Task: estimate the r²SCAN+rVV10 result for Mg4TeSe3 (P-6m2).
Answer: mass per unit volume 4.42 g/cm3 and cohesive energy E_c 3.56 eV atom⁻¹

Q: What does PBE give for DyTiGe (P4/nmm, No. 129)?
A: The E_f is -0.7 eV atom⁻¹.

Q: What does r2SCAN give for NaLi2LaBi2 (P-3m1)?
A: The theoretical smallest direct gap is 1.18 eV.

When Ba2As (I4/mmm) is measured, the volume is 38.07 Å³/atom (diffraction).
Q: What does r²SCAN+rVV10 give for Ba2As (P-3m1)?
A: The mean atomic volume is 53 Å3/atom.

Q: What does r2SCAN give for K2BiRuO6 (R-3)?
A: The mass per unit volume is 5.11 g/cm3 and the cohesive energy E_c is 4.04 eV atom⁻¹.

Task: estimate the r2SCAN result for MoMn3B4 (Pm).
Answer: mean atomic volume 9 Å3/atom

Experiment gives KMgF3 (Pm-3m) a density of 3.151 g/cm³ (perovskite, single crystal, 298 K, bulk density).
Q: What does r²SCAN0 give for perovskite potassium magnesium fluoride (Pm-3m, No. 221)?
A: The theoretical smallest direct gap is 11.42 eV, the mass per unit volume is 3.23 g/cm3 and the energy relative to the most stable decomposition products is -24 meV per atom.

Task: estimate the PBE force theorem, Monte Carlo result for Y2Co15Cu2 (R-3m) (transition: Curie).
Answer: force-theorem Curie point 1056 K

Experiment gives Li3Bi (Fm-3m) a formation enthalpy of -234 kJ/mol.
Q: What does HSE06 give for cubic lithium bismuthide (Fm-3m, No. 225)?
A: The E_f is -0.6 eV atom⁻¹.

Q: What does r2SCAN give for RbH2I2 (P-4m2, No. 115)?
A: The magnetization M is 0.0 μB/atom.

Q: What does r2SCAN give for Cs2Ag2F9 (I-42m, No. 121)?
A: The magnetization M is 0.1 μB/atom.

Experimentally, FeVO4 (P-1) has a formation enthalpy of -277.72 kcal/mol (298 K).
Q: What does r²SCAN+U give for FeVO4 (iron vanadate) (C2221, No. 20)?
A: The E_f is -2.0 eV atom⁻¹.

Q: What does r²SCAN+U give for CoTiF8 (Imm2, No. 44)?
A: The mean atomic volume is 12 Å3/atom.

Task: estimate the r²SCAN+rVV10 result for ordered AgTe2I0.5Br0.5 (C2, No. 5).
Answer: mass per unit volume 5.75 g/cm3, energy relative to the most stable decomposition products 45 meV per atom and cohesive energy E_c 2.55 eV atom⁻¹

Task: estimate the r²SCAN+rVV10 result for ordered PtSe0.5S0.5 (P-4m2, No. 115).
Answer: magnetization M 0.0 μB/atom

Task: estimate the r²SCAN+rVV10 result for Rb2CrI2Cl2 (Cmce, No. 64).
Answer: mass per unit volume 3.93 g/cm3, energy relative to the most stable decomposition products -25 meV per atom and cohesive energy E_c 3.21 eV atom⁻¹

Q: What does r²SCAN+rVV10 give for Ti2Be2CN2 (R-3m, No. 166)?
A: The magnetization M is 0.0 μB/atom.

Task: estimate the r2SCAN result for KAu2As4 (Fddd) (no spin).
Answer: mass per unit volume 6.37 g/cm3, cohesive energy E_c 2.92 eV atom⁻¹ and density of states at the Fermi level 0.234 per eV per atom

Task: estimate the PBE result for Li3ZnGaGe4 (P63mc).
Answer: mass per unit volume 4.57 g/cm3, energy relative to the most stable decomposition products 21 meV per atom, cohesive energy E_c 2.83 eV atom⁻¹ and density of states at the Fermi level 0.17 per eV per atom

Q: What does r²SCAN+rVV10 give for AgSbBr4 (P2/m, No. 10)?
A: The magnetization M is 0.0 μB/atom.

Task: estimate the r2SCAN result for Pd2Cu5Sn (P4/mmm, No. 123).
Answer: mass per unit volume 9.94 g/cm3, energy relative to the most stable decomposition products 93 meV per atom, cohesive energy E_c 3.97 eV atom⁻¹ and density of states at the Fermi level 0.35 per eV per atom

Task: estimate the a fit to the RPA's screening (on r²SCAN's bands) result for Cs2AsBrCl4 (I4mm).
Answer: screening parameter 1.20 Å⁻¹

Task: estimate the r²SCAN+rVV10 result for CoTiO2(OH)3 (P1, No. 1).
Answer: mass per unit volume 3.73 g/cm3 and energy relative to the most stable decomposition products 56 meV per atom

Task: estimate the r2SCAN result for NiCu3Sb2 (P-4m2, No. 115).
Answer: E_f 0.0 eV atom⁻¹

Q: What does r2SCAN give for NaBaInSb2 (I-4m2)?
A: The mean atomic volume is 32 Å3/atom.

Q: What does PBE give for YTaC2 (R-3m, No. 166)?
A: The magnetization M is 0.0 μB/atom.

Task: estimate the r²SCAN+U result for Cr2SbO6 (P21, No. 4).
Answer: mass per unit volume 5.74 g/cm3, energy relative to the most stable decomposition products 1 meV per atom and density of states at the Fermi level 0.07 per eV per atom

Task: estimate the r²SCAN+U result for MnPd2F6 (Pbcn, No. 60).
Answer: mean atomic volume 13 Å3/atom

When AgGaTe2 (I-42d) is measured, the formation enthalpy is -140.2 kJ/mol.
Q: What does r²SCAN+rVV10 give for AgGaTe2 (I-42d)?
A: The E_f is -0.3 eV atom⁻¹.

Q: What does r2SCAN give for Ba2CeTaO6 (C2/m, No. 12)?
A: The mass per unit volume is 7.20 g/cm3, the energy relative to the most stable decomposition products is -49 meV per atom and the cohesive energy E_c is 6.69 eV atom⁻¹.

Q: What does r2SCAN give for CaNiPt (Imma, No. 74)?
A: The E_f is -0.7 eV atom⁻¹.

Task: estimate the HSE06 result for HgMnF6 (R-3, No. 148).
Answer: theoretical E_g 4.5 eV